MgB2SiN4 (space group I-42m, no. 121) by DFT (r2SCAN) (remark: without LO-TO splitting) => highest optical phonon frequency at Γ 962 cm^-1
Y3ScIr4 (space group P4/mmm) by vdW-DF3-opt2 => near-Fermi-level density of states (DOS, window half-width ≈ 0.2 eV) 0.342 states/eV per atom
BaZn3Si (space group I4mm, no. 107) by DFT-PBEsol (remark: without LO-TO splitting) => highest optical phonon frequency at Γ 255 cm^-1
BaSrLaRuO6 (space group R3, no. 146), uniaxially strained by +1.5% along [11-20] by hybrid DFT (HSE06) (remark: not the ground state) => atomic volume 15 Å³ per atom
CuAu-type In0.5Ga0.5P, under uniaxial strain of +1% in the [001] direction, other dimensions fixed by GFN1-xTB (tight binding) => E(ε) − E(0) 0.774 meV per atom, uniaxial tensile stress (negative in compression) 1.030 GPa
α-Cr2O3 by DFT (LDA) (remark: not the ground state) => maximum spin magnetic moment on a single atom 3.074 Bohr magnetons; vs experimental value: ordered moment 2.76 μB (for Cr, extrapolated to 0 K)
KCuH2 (space group C2/m), +1% uniaxial strain along [001] by DFT-PBEsol (remark: without LO-TO splitting) => highest optical phonon frequency at Γ 1384 cm^-1
Cd2HgZnTe4 (space group R3m, no. 160) by DFT-PBEsol (remark: doubtful: the gap is so narrow that the bands may be inverted) => hole eff. mass (directional harmonic avg.) 0.062 m₀
Ti5Nb (space group P6/mmm, no. 191) by hybrid DFT (HSE06) => incompressibility 136 GPa
In4SnO8 (space group C2/m, no. 12), under uniaxial strain of -2.4% in the [001] direction, other dimensions fixed by r2SCAN+rVV10 => calculated VBM–CBM gap 1.9 eV
Zn2Al (space group Fm-3m, no. 225) by MS2 => atomic volume 17 Å³ per atom
GdTeF (space group P4/nmm, no. 129) by SevenNet-l3i5+D3(BJ) (machine-learned potential) => E_f -2.6 eV atom⁻¹
MgZnSSe (space group P6_3mc, no. 186), pressure: 1 GPa by PET-OMat-S (machine-learned potential) => atomic volume 23 Å³ per atom
delafossite YCuO2 (space group R-3m, no. 166) by r2SCAN+D3(BJ)-ATM => E_f -2.6 eV atom⁻¹
Ti5Ir3 (space group P4/mmm, no. 123) by MACE-MPA-0 (machine-learned potential) => atomic volume 15 Å³ per atom
VPdNi (space group P-6m2) by DFT (r2SCAN) => near-Fermi-level density of states (DOS, window half-width ≈ 0.2 eV) 0.720 states/eV per atom, average vF 4.224 10⁵ m/s
Ag2TiF6 (space group P-31m) by r2SCANh => calculated VBM–CBM gap 3.9 eV
ordered GaTe0.75Se0.25 (space group Pm, no. 6), sheared by +4.5% between the [100] and [010] axes by DFT (LDA) (remark: without LO-TO splitting) => highest optical phonon frequency at Γ 292 cm^-1
NiO (space group R-3m), -2.25% uniaxial strain along [11-20] by rigid-ion Morse (force field) => atomic volume 9 Å³ per atom; vs experimental value: unstrained NiO (Fm-3m): volume 9.12 Å³/atom (diffraction)
AgHg2GaSeS3 (space group Cm, no. 8) by GW (G₀W₀@HSE06) => calculated VBM–CBM gap 1.1 eV
Al4PN3 (space group Pm-3m) by PET-OMat-S (machine-learned potential) => G_VRH 134.1 GPa, VRH-averaged elastic modulus E 319.6 GPa, highest zone-center phonon frequency of the computed cell 685.0 cm^-1, Poisson's ratio from the Hill-averaged bulk and shear moduli 0.191, longitudinal sound velocity vl (polycrystalline) 9.970 km s⁻¹, transverse acoustic velocity vT in polycrystalline form 6.159 km s⁻¹
PbHgS2 (space group P3m1, no. 156) by PET-OMAD-S (machine-learned potential) => E_f -0.3 eV atom⁻¹
CaPdAu4 (space group F-43m, no. 216) by PET-OMAD-S (machine-learned potential) (remark: without LO-TO splitting) => highest optical phonon frequency at Γ 238 cm^-1
Ru3Zn2Si (space group Cmmm, no. 65) by hybrid DFT (HSE06) => calculated VBM–CBM gap 0.0 eV